First-principles data

Calculations on Pb2Hg2S3Se in R3m with MS1 yield a calculated band gap of 0.53 eV.

With HSE12s, we obtain for YNi2Si2 in P4/nmm a calculated band gap of 0.00 eV.

With HSE06, we obtain for CdHgSe2 in P4/mmm ((1+1) SL) a calculated band gap of 0.00 eV.

With HSE06+D3(BJ), we obtain for a two-dimensional structure of TaSe2 (parallel-stacked bilayer, Se on top of Ta) a calculated band gap of 0.00 eV.

With HSE06, we obtain for Ni4In3Sn3 in P2/m ((1+1) SL) a calculated band gap of 0.00 eV.

Calculations on CdTe in P63/mmc with SG4 yield a calculated band gap of 0.00 eV. Measurements on CdTe (F-43m) find a band gap of 1.45 eV (bulk).

Calculations on PdAu in Fd-3m ((2+2) SL) with TPSS yield a calculated band gap of 0.00 eV.

Calculations on HfTiV4Mo2N4 in Pmm2 ((1+1) SL) with r2SCAN+rVV10 yield a calculated band gap of 0.00 eV.

With SG4, we obtain for Ca4AgAuN2 in Amm2 ((1+1) SL) a calculated band gap of 0.00 eV.

With DD-r2SCANH, we obtain for CaMgGeSiN4 in I-4 ((1+1) SL) a calculated band gap of 5.00 eV.

Calculations on Cu4Ge2Se3S3 in Pmm2 ((1+1) SL) with PBEsol yield a calculated band gap of 0.00 eV.

With HSE06+D3(BJ), we obtain for TaNbTe4 in P3m1 ((4+4) SL) a calculated band gap of 0.00 eV.

Calculations on AgAlO2 in P63/mmc with TPSSh yield a calculated band gap of 2.41 eV. In experiments on AgAlO2 (Pna21), the band gap is 2.83 eV.

Calculations on Zn2Cd2SSeTe2 in C2 ((1+1) SL) with TM yield a calculated band gap of 1.10 eV.

With r2SCAN, we obtain for LiNbRuPb in F-43m a calculated band gap of 0.72 eV.

With evGW@r2SCAN, we obtain for SnSeS in I212121 ((1+1) SL) (remark: doubtful: the k-mesh, or the interpolation on it, may be too coarse) a calculated band gap of 3.41 eV. Experimentally, SnSeS (alloy, P-3m1) has a band gap of 1.59 eV (nanostructure, diffuse reflectance).